Calculated properties

Compound	Symmetry	System	Theory	Remark	Result	expt.
V2Ag3Zn	P4/mmm	-	PBEsol	not the ground state; doubtful; without LO-TO splitting	highest phonon wavenumber at q = 0 (without LO–TO splitting) 236 cm^-1	-
ZrNi6Si4	P-6m2	-	r2SCAN	-	volume 12.0 Å^3/atom	-
Cs2CaSe2	Ibam	-	LDA	doubtful: it includes the strain energy of another functional's geometry	ΔH_f -1.44 eV per atom	-
TaTe4	P4/mcc	[001] axis strained uniaxially by +1.6%	PET-OMAD-S (machine-learned potential)	-	volume 29.2 Å^3/atom	unstrained TaTe4 (P4cc): volume = 28.89 Å³/atom (diffraction)
V4GaC2As	P-6m2	-	LAK	-	mean density of states in a window of roughly ±0.2 eV centred on E_F 0.523 states/eV per atom	-
Cs2YbCl4	I4/mmm	biaxially strained by +1.5% in the (001) plane, cell otherwise fixed	SevenNet-0+D3(BJ) (machine-learned potential)	-	lowest optical phonon frequency at Γ (imaginary shown as negative) 29.78 cm^-1	-
BeTe	F-43m	-1.5% uniaxial strain along [110]	PBEsol	-	volume 21.9 Å^3/atom	-
TiMo2	Cmmm	-	HSE06	-	calculated energy gap 0.00 eV	-